At the PBEsol level, yttrium hypocarbide (Y₂C) (space group R-3m) (under biaxial strain of +4.5% in the (0001) plane) (remark: doubtful) shows a basal-plane ρe-ph at 300 K of 68.20 micro-ohm cm, an e-ph resistivity at 300 K (I ∥ c) of 206.6 micro-ohm cm, an electron-phonon mass enhancement parameter λ of 0.326 and an electronic mean free path at T = 300 K of 2.612 nm. In the lab, unstrained Y2C (R-3m) shows a resistivity of 446 μΩ cm (293 K) and a resistivity of 217 μΩ cm (polycrystal, 300 K).
At the r2SCAN level, α-tungsten monocarbide shows a basal-plane ρe-ph at 300 K of 12.98 micro-ohm cm, an e-ph resistivity at 300 K (I ∥ c) of 12.62 micro-ohm cm, an electron-phonon mass enhancement parameter λ of 0.159 and an electronic mean free path at T = 300 K of 25.09 nm. In experiments on it, the resistivity is 19.2 μΩ cm (printed as conductivity) and the resistivity is 20 μΩ cm (δ-WC, hexagonal).
According to r2SCAN, TaZrC₂ (space group P4/mmm) has a basal-plane ρe-ph at 300 K of 22.69 micro-ohm cm, an e-ph resistivity at 300 K (I ∥ c) of 17.20 micro-ohm cm, an electron-phonon mass enhancement parameter λ of 0.705 and an electronic mean free path at T = 300 K of 5.374 nm.
At the r2SCAN level, B1 zirconium(III) nitride (under biaxial strain of +1.2% in the (001) plane) shows a basal-plane ρe-ph at 300 K of 17.30 micro-ohm cm, an e-ph resistivity at 300 K (I ∥ c) of 14.33 micro-ohm cm, an electron-phonon mass enhancement parameter λ of 0.908 and an electronic mean free path at T = 300 K of 4.320 nm. Experimentally, unstrained ZrN (Fm-3m) has an electron–phonon coupling constant of 0.6266 (by McMillan's formula). Experimentally, unstrained ZrN (NaCl type, Fm-3m) has a resistivity of 13.6 μΩ cm (298 K). Experimentally, unstrained ZrN (rock-salt, Fm-3m) has a resistivity of 13.6 μΩ cm (bulk, approximate).